Measurements on unstrained GaN (wurtzite, P63mc) find an electronic permittivity of 5.35 (high-frequency) and a refractive index of 2.3 (infrared). At the GGA-PBE level, wurtzite GaN in P63mc, #186 ((0001) in-plane biaxial strain of +1%) shows a lowest optical phonon at the zone centre (negative if imaginary) of 138.0 cm⁻¹, a mean electronic relative permittivity of 6.107 and a long-wavelength refractive index (mean over directions) of 2.471.
At the GGA-PBEsol level, Mn2SiTeO7 in Cm, #8 (-2.4% (001) biaxial strain, out-of-plane dimension fixed) shows a mean distance to the nearest neighbour of 1.801 Å, a shortest distance from Si to its first shell of neighbours of 1.686 Å and a longest distance from Si to its first shell of neighbours of 1.854 Å.
At the HSE06 hybrid DFT level, PtTiSe2Te2 in P-3m1, #164 (at p = 2 GPa) shows a computed band gap of 0.00 eV.
At the DFT-LDA level, VMoS4 in P-6m2, #187 (remark: doubtful: it includes the strain energy of another functional's geometry) shows a formation energy of -1.08 eV per atom.
According to GGA-PBE, W3NbS8 in Pmm2, #25 (uniaxial strain ∥ [001]: +1.2%) has a density of states within about 0.4 eV of the Fermi level of 0.225 states/eV per atom.
At the r2SCAN meta-GGA level, a two-dimensional crystal of SnSe2 shows an electron affinity of 5.24 eV.
According to HSE06@PBE, CdB2I8 in P-3m1, #164 has a computed band gap of 1.32 eV.
At the GGA-PBE level, Co3PtSi4 in Amm2, #38 ((010) in-plane biaxial strain of +1%) shows a computed band gap of 0.00 eV.
According to DFT-LDA, In2Sc3N5 in Immm, #71 (at p = 20 GPa) has a lattice constant a of 3.109 Å, a lattice constant b of 4.396 Å, a lattice constant c of 15.43 Å, a density of 6.844 g/cm³, a mean distance to the nearest neighbour of 2.162 Å and a shortest distance from N to its first shell of neighbours of 2.120 Å.
At the r2SCAN meta-GGA level, SnIn2La in P4/mmm, #123 (in the LaSnPb2 lattice) shows an elastic constant C44 of 23.59 GPa, a Poisson's ratio (Hill average) of 0.295, a longitudinal speed of sound in a polycrystal of 3.045 km/s, a transverse speed of sound in a polycrystal of 1.643 km/s and an elastic Debye temperature of 177.0 K.
At the GGA-PBEsol level, Al3InSc3N7 in I4mm, #107 (remark: without LO-TO splitting) shows a highest zone-center phonon of 831 cm⁻¹.
At the PBE+D3(BJ)+U level, a two-dimensional crystal of SnCuO2 (uniaxial Δa/a0 = +2% at fixed transverse dimensions, with a the shortest lattice vector) shows an energy relative to the unstrained cell of 2.639 meV/atom and a uniaxial stress, positive in tension of 1.257 N/m.
At the PET-OMAD-S (machine-learned potential) level, TaSbO5 in I4mm shows a volume of 18.5 Å³ per atom.
According to PBE0@PBE, a two-dimensional crystal of As2Se3 has a computed smallest direct gap of 1.948 eV.
At the vdW-DF level, Ni2Cs2Cl3I3 in Cm, #8 (antiferromagnetic order between adjacent (001) planes) shows a volume of 35.9 Å³ per atom.
At the GGA-PBEsol level, NbHf2TiO8 in Pmmm, #47 ((100) in-plane biaxial strain of -2.4%) shows a volume of 11.4 Å³ per atom.
At the GGA-PBEsol level, WC-type WN (uniaxial strain ∥ [11-20]: +1.5%) shows a density of states within about 0.2 eV of the Fermi level of 0.489 states/eV per atom, a mean Fermi velocity of 7.252 10⁵ m/s, an energy relative to the unstrained cell of 3.705 meV/atom and a uniaxial stress, positive in tension of 8.154 GPa.
At the PBEsol0 level, GaAlAsBi in Pmm2, #25 (uniaxial strain ∥ [001]: +2%) (remark: doubtful: the k-mesh, or the interpolation on it, may be too coarse) shows a computed band gap of 0.59 eV.
At the DFT-LDA level, a two-dimensional crystal of SnSSe (in the TiSSe lattice) shows a computed band gap of 0.00 eV.
At the r2SCAN meta-GGA level, Sc4AlN5 in I4/mmm (at 5 GPa) shows a lowest optical phonon at the zone centre (negative if imaginary) of -51.42 cm⁻¹.
In experiments on unstrained Nb3Sb (Pm-3n), the band gap is 0 eV (a metal, no gap). According to rev-vdW-DF2, A15 Nb3Sb ((111) in-plane biaxial strain of +2%) has a computed band gap of 0.00 eV.
According to r2SCAN meta-GGA, Cd4SnS3Te2 in I4mm (at 1 GPa) has a change in volume of -1.859 %.
According to PBEsol+D3, AlBN2 in P-4m2 (-2% biaxial strain in the (100) plane) (remark: doubtful) has a hole mass (harmonic mean over directions) of 0.743 m_e.
According to PET-OMat-S (machine-learned potential), Pb2Cd2SnTe5 in R3m (-1.5% biaxial strain in the (0001) plane) has an energy relative to the unstrained cell of 2.437 meV/atom and a mean in-plane stress, positive in tension of -0.840 GPa.